DFT results

With DFT (PBE), we obtain for rock-salt scandium(III) nitride (space group Fm-3m) (-2.25% biaxial strain in the (001) plane, other dimensions held) a lowest optical phonon at the zone centre (negative if imaginary) of 272.8 cm⁻¹.
Calculations on hcp Pt (space group P63/mmc) (+4.5% biaxial strain in the (0001) plane, other dimensions held) with EAM (force field) yield a lowest optical phonon at the zone centre (negative if imaginary) of 53.10 cm⁻¹.
Experiment gives SiC (P63mc) an electronic permittivity of 6.78 (4H, along c) and a refractive index of 2.64 (4H, at 600 nm). Experiment gives SiC (4-layer polytype, P63mc) a size of the birefringence of 0.0543 (doped, at 584 nm, interference fringes in a prism). Calculations on 4H-SiC (space group P63mc) with DFT (PBEsol) yield a lowest optical phonon at the zone centre (negative if imaginary) of 188.7 cm⁻¹, a mean electronic relative permittivity of 7.209, a long-wavelength refractive index (mean over directions) of 2.685 and a birefringence (extraordinary less ordinary index) of 0.059.
Calculations on tetragonal Ni2CN (space group P4/mmm) with DFT (r2SCAN) yield a lowest optical phonon at the zone centre (negative if imaginary) of -388.8 cm⁻¹.
Calculations on hcp Ir (space group P63/mmc) with GFN1-xTB (tight binding) yield a lowest optical phonon at the zone centre (negative if imaginary) of 67.06 cm⁻¹.
Experimentally, unstrained ZnS (phase not stated) has a refractive index of 2.356 (Ag-activated). Experimentally, unstrained ZnS (sphalerite, F-43m) has an electronic permittivity of 5.2. Experimentally, unstrained ZnS (wurtzite, P63mc) has a size of the birefringence of 0.02. Calculations on hexagonal zinc monosulfide (+0.5% uniaxial strain along [0001]) with DFT (PBE) yield a lowest optical phonon at the zone centre (negative if imaginary) of 67.53 cm⁻¹, a mean electronic relative permittivity of 5.850, a long-wavelength refractive index (mean over directions) of 2.419 and a birefringence (extraordinary less ordinary index) of 0.029.
With vdW-DF2, we obtain for a sheet of GaSe (+0.75% biaxial strain in its plane) a lowest optical phonon at the zone centre (negative if imaginary) of 53.90 cm⁻¹.
Calculations on 1T-hafnium(IV) selenide (-0.5% uniaxial strain along [11-20]) with rev-vdW-DF2 yield a lowest optical phonon at the zone centre (negative if imaginary) of 98.43 cm⁻¹.
Calculations on orthorhombic Ta2ZrSi6 (space group C222) with PET-OMat-S (machine-learned potential) yield a lowest optical phonon at the zone centre (negative if imaginary) of 104.1 cm⁻¹.
With DFT (PBEsol), we obtain for tetragonal Sn2BiNaO6 (space group P4/mmm) a lowest optical phonon at the zone centre (negative if imaginary) of -147.5 cm⁻¹.
Calculations on marcasite-type ruthenium diphosphide (+2% uniaxial strain along [100]) with MACE-MPA-0+D3(BJ) (machine-learned potential) yield a lowest optical phonon at the zone centre (negative if imaginary) of 147.7 cm⁻¹.
With DFT (PBEsol), we obtain for monoclinic Cu7LiO4 (space group C2/m) a lowest optical phonon at the zone centre (negative if imaginary) of 39.24 cm⁻¹.